DFT results

crystal  symmetry  system  method  volume [Å³ per atom]  experiment
Au2ZnSiS4  Pmn21  -1.2% biaxial strain in the (001) plane  HSE06  21.5  -
AsCu2In4SbTe4  C222  -  r2SCAN0  30.4  -
tetragonal PbTiO3  P4mm  +3% biaxial strain in the (110) plane  PBEsol  13.3  unstrained PbTiO3 (P4mm): volume = 12.68 Å³/atom (298 K, diffraction)
AsGa5P2Sb2  R3m  -  PBEsol  23.9  -
Al6O12W  R-3  -  r2SCAN  9.0  -
cubic CsGeBr3  Pm-3m  -  PET-OMAD-S (machine-learned potential)  32.7  -
CN3Ta4  Cmm2  -  r2SCAN  10.9  -
PRhSr  P-6m2  -  r2SCAN  21.5  -